## beta-MnO2 in P42/mnm
a Pourbaix diagram (r²SCAN, with tabulated energies of ions and oxides) results
largest driving force to decompose in water at pH 2 from 0.9 to 1.5 V: 0.27 eV per atom